Calculated properties

Task: estimate the r²SCAN result for sinoite (disilicon dinitride oxide) (ε_biax = +4.5% in the (001) plane).
Answer: E(ε) − E(0) 57.05 meV per atom and average in-plane stress (tensile positive) 17.08 GPa

Task: estimate the PBEsol result for HfTiO4 in I41md.
Answer: mean atomic volume 11.4 Å3/atom

Q: What does HSE06 give for Hg3In3As2PSe3 in Cm?
A: The mean atomic volume is 28.3 Å3/atom.

Task: estimate the r2SCAN+D3(BJ) result for KTaO3 (potassium metatantalate) in Pm-3m.
Answer: static k value 529.0
In experiments on KTaO3 (Pm-3m), the static permittivity is 242 (cubic perovskite).

Q: What does WC give for TaP in I41md (-2.4% uniaxial strain along [110])?
A: The E(ε) − E(0) is 12.05 meV per atom and the uniaxial stress (+ tensile, − compressive) is -10.38 GPa.

Q: What does HSE12s give for double perovskite Ba2MnWO6 in Fm-3m (remark: not the ground state)?
A: The mean atomic volume is 13.7 Å3/atom.

Task: estimate the N12-SX result for Sc3NbO in Pm-3m.
Answer: computed bandgap energy 0.00 eV

Task: estimate the r²SCAN result for HfNb2Mo in Immm.
Answer: dimensionless electron–phonon coupling λel-ph 0.759 and electron mean free path λ (300 K) 3.834 nm

Task: estimate the HSE06 result for LaZn3Ga in I4mm.
Answer: lowest zone-center optical phonon frequency (negative if imaginary) 73.76 cm^-1

Q: What does PET-MAD-S 1.6 (machine-learned potential) give for MgLaAg2Hg2 in P-3m1?
A: The C44 is 9.28 GPa and the νH is 0.399.

Q: What does r2SCAN+rVV10 give for Ag2NiGeS4 in I-4?
A: The max. atomic spin moment ms is 1.238 μB.

Task: estimate the PET-MAD-S 1.6 (machine-learned potential) result for TlHBr in Immm.
Answer: E_form -0.69 eV/atom

Task: estimate the HSEsol result for Y2Ru2Zn in Immm (shear strain of +3.6% between the [010] and [100] directions).
Answer: computed bandgap energy 0.00 eV

Q: What does HSE06 give for Na2CsNbO4 in I-42m (ε_biax = -3% in the (001) plane)?
A: The computed bandgap energy is 5.41 eV.

Task: estimate the HSE06 result for Nb2PtPd in I4/mmm.
Answer: mean atomic volume 15.9 Å3/atom

Q: What does r²SCAN give for Li3ClIBr in Cc?
A: The one-third of the trace of the high-frequency dielectric tensor is 2.756 and the zero-frequency electronic refractive index (directional average) is 1.660.

Task: estimate the r2SCAN+D3(BJ) result for Sc3AlO6 in R-3.
Answer: lowest zone-center optical phonon frequency (negative if imaginary) 175.4 cm^-1, one-third of the trace of the high-frequency dielectric tensor 4.007, zero-frequency electronic refractive index (directional average) 2.002 and Δn (ne − no) -0.013

Q: What does PET-OMAD-S (machine-learned potential) give for Sc3RuRh2Ga3 in P-62m?
A: The isotropic shear modulus μ (Hill approximation) is 42.10 GPa, the VRH-averaged elastic modulus E is 113.7 GPa, the C11 is 194.8 GPa, the C12 is 122.2 GPa, the C13 is 100.5 GPa and the C33 is 135.8 GPa.

Q: What does r²SCAN give for Sn3Si2C3 in Fmm2?
A: The mean atomic volume is 17.7 Å3/atom.

Task: estimate the PET-OMat-S (machine-learned potential) result for TaIrCu4 in F-43m.
Answer: vL (polycrystal) 4.813 km/s, isotropic aggregate VS 2.513 km/s and Debye characteristic temperature from elastic data 357.3 K

Q: What does PBEsol give for LaPdIn2Si in Imm2?
A: The lowest zone-center optical phonon frequency (negative if imaginary) is 37.07 cm^-1.

Task: estimate the DD-r2SCANH result for TiSi3C4 in Pmm2 (ε_biax = +1% in the (001) plane).
Answer: computed bandgap energy 2.30 eV

Task: estimate the PBEsol result for Pb4SiGe3 in P3m1 (-2.25% biaxial strain in the (10-10) plane, other dimensions held) (remark: without LO-TO splitting).
Answer: highest optical phonon frequency at Γ 343 cm^-1

Task: estimate the r2SCAN+SOC result for Cu2InGaSe4 in I-42m.
Answer: mean atomic volume 23.1 Å3/atom

Q: What does mBEEF give for rhombohedral lanthanum iron oxide (at 5 gigapascals)?
A: The electronic density of states near the Fermi level (within about 0.2 eV) is 0.266 states/eV per atom, the DOS spin polarization near EF is -21.67 % and the max. atomic spin moment ms is 4.017 μB.
As measured, LaFeO3 (orthorhombic perovskite, Pnma) at ambient pressure has an ordered moment of 4.6 μB (for Fe).

Q: What does HSE06 give for Ca2C in Fm-3m (remark: without LO-TO splitting)?
A: The highest optical phonon frequency at Γ is 270 cm^-1.

Q: What does mBEEF give for YHf2B6 in P6/mmm?
A: The mean atomic volume is 10.4 Å3/atom.

Task: estimate the r²SCAN result for Y2La4Pd3Pt3 in I4/mmm.
Answer: ρ_calc 9.703 g/cm³, average nearest-neighbor distance 3.081 Å, lattice parameter along the a axis 5.088 Å, unit-cell parameter c 21.65 Å and mean distance d_avg of the 14 nearest atoms from the Y site 3.258 Å

Q: What does PET-OMAD-S (machine-learned potential) give for Ga2AlN2As in Cm?
A: The bulk modulus B0 is 129 GPa.

Q: What does MACE-MPA-0 (machine-learned potential) give for V2TaSn in Cmcm (in the unit cell of Ti2TaSn)?
A: The lowest zone-center optical phonon frequency (negative if imaginary) is 60.31 cm^-1.

Q: What does PBEsol give for TiTa2W5 in I4/mmm?
A: The computed bandgap energy is 0.00 eV.

Task: estimate the PBEsol+DMFT result for CaCoS2O8 in C2/m.
Answer: largest long-lived d-shell local moment in the paramagnetic state 2.887 μB and largest instantaneous d-shell magnetic moment 2.907 μB